With PBEsol, we obtain for TaSbO5 in Pm a theoretical min. direct gap of 1.963 eV.
Calculations on Ga$_3$P$_2$As in No. 156 (applied [1-100]–[0001] shear of +1.8%) with HSE06@PBE yield a theoretical min. direct gap of 2.077 eV.
With PBEsol, we obtain for NbLa$_3$O$_7$ in No. 63 a theoretical min. direct gap of 3.045 eV.
With PBE0, we obtain for rubidium hexafluoronickelate(IV) in No. 225 a theoretical min. direct gap of 5.194 eV.
Calculations on AuSbSn$_2$O$_6$ in No. 25 with PBE yield a theoretical min. direct gap of 0.966 eV.
Calculations on ordered Ge$_{1.5}$Si$_{1.5}$N$_4$ in No. 174 (+1% axial strain in the [0001] direction) with PBE0@PBE yield a theoretical min. direct gap of 5.462 eV.
With GW (G₀W₀@PBEsol), we obtain for Sn3SiC4 in P-43m (+1% biaxial strain in the (001) plane) a theoretical min. direct gap of 2.143 eV.
Calculations on CrWS$_2$Se$_2$ in No. 156 with PBE+D3(BJ) (remark: doubtful: the gap is so narrow that the bands may be crossed or inverted) yield a theoretical min. direct gap of 0.545 eV.
With LDA, we obtain for barium calcium tungstate in No. 87 (ε$_{biax}$ = -3% in the (110) plane) a theoretical min. direct gap of 2.825 eV. Experimentally, unstrained Ba2CaWO6 (I4/m) has a band gap of 3.6 eV (powder, diffuse reflectance).
With HSE06@PBE, we obtain for ordered Ge$_{0.5}$Si$_{0.5}$O$_2$ in No. 164 (6 GPa) a theoretical min. direct gap of 6.068 eV.
With WC, we obtain for indium arsenate in No. 152 a theoretical min. direct gap of 2.567 eV.
Calculations on AlBN$_2$ in No. 187 with HSE06@PBE yield a theoretical min. direct gap of 3.865 eV.
With HSE06@PBE, we obtain for tantala in No. 65 (+1.6% axial strain in the [100] direction) a theoretical min. direct gap of 4.521 eV. When unstrained Ta2O5 (Amm2) is measured, the band gap is 4.0 eV (powder, diffuse reflectance).
With LDA (VWN), we obtain for B1 lithium chloride (+1.6% axial strain along [001] at fixed cross-section) a theoretical min. direct gap of 6.104 eV. In the lab, unstrained LiCl (rock-salt, Fm-3m) shows a band gap of 9.5 eV (approximate).
Calculations on lithium hexafluorohafnate in No. 162 with WC yield a theoretical min. direct gap of 7.658 eV.
Calculations on rutile GeO2 in P42/mnm (+1.6% uniaxial strain along [100], other dimensions held) with GLLB-SC yield a theoretical min. direct gap of 2.805 eV. In experiments on unstrained GeO2 (rutile, P42/mnm), the band gap is 4.68 eV (10 K, optical absorption).
Calculations on PbAg$_2$SiS$_4$ in No. 12 with PBE yield a theoretical min. direct gap of 0.628 eV.
Calculations on a sheet of ordered W$_{0.5}$Mo$_{0.5}$Se$_2$ (both in-plane lattice constants changed by +1%) with HSE06 yield a theoretical min. direct gap of 1.991 eV.
Calculations on inverse spinel magnesium gallate in No. 74 (+2.25% axial strain in the [001] direction) with PBEsol yield a theoretical min. direct gap of 2.559 eV.
With HSEsol, we obtain for ordered Mg$_{0.5}$Zn$_{0.5}$O in No. 26 (lattice parameters set to CdZnO$_2$ values) a theoretical min. direct gap of 3.064 eV. Measurements on Mg0.5Zn0.5O (alloy, P63mc) find a band gap of 4.5 eV (film).
Calculations on AlGaS$_3$ in No. 9 (ε$_{biax}$ = +1.5% in the (001) plane) with PBE0@PBE yield a theoretical min. direct gap of 4.061 eV.
Calculations on zinc silicon nitride in No. 160 with PBE yield a theoretical min. direct gap of 0.586 eV.
Calculations on tungsten diselenide in No. 160 (lattice parameters set to WS$_2$ values) with rVV10 yield a theoretical min. direct gap of 1.592 eV. In the lab, WSe2 (P63/mmc) shows a smallest direct gap of 1.69 eV (as the energy of the A exciton, extrapolated to 0 K, by reflectance contrast spectroscopy, on a flake 20 nm thick).
Calculations on niobium(V) oxide in No. 25 (ε$_{biax}$ = +3% in the (001) plane) with PBE yield a theoretical min. direct gap of 1.927 eV. As measured, unstrained Nb2O5 (orthorhombic T-phase, Pbam) has a band gap of 3.42 eV (powder, UV-vis spectroscopy).